- RbGeP in R3m: DFT (r2SCAN) density 3.884 g/cm³, mean distance to the nearest neighbour 2.771 Å, lattice constant a 3.773 Å, lattice constant c 19.67 Å, mean distance from the Rb site to its 14 nearest neighbours 3.657 Å
- Pt (platinum), +2% [001] uniaxial strain: WC density of states within about 0.2 eV of the Fermi level 1.818 states/eV per atom, mean Fermi velocity 4.222 10⁵ m/s, Drude plasma energy (mean over directions) 8.770 eV, Drude plasma energy (in the basal plane) 8.783 eV, Drude plasma energy (along c) 8.744 eV, resistivity times mean free path, ρλ (mean over directions) 3.504 10⁻¹⁶ Ω m² [experiment: unstrained Pt (Fm-3m): plasma energy = 5.15 eV (Drude fit by eye to infrared optical constants), plasma energy = 5.1 eV; unstrained Pt (fcc, Fm-3m): plasma energy = 5.15 eV (optical)]
- Si2Sn in I41/amd, biaxially strained by +1.6% in the (110) plane: DFT (PBEsol) energy relative to the unstrained cell 4.274 meV/atom, mean in-plane stress, positive in tension 1.825 GPa
- phi-AgIn2: DFT (PBEsol) energy of formation -0.05 eV per atom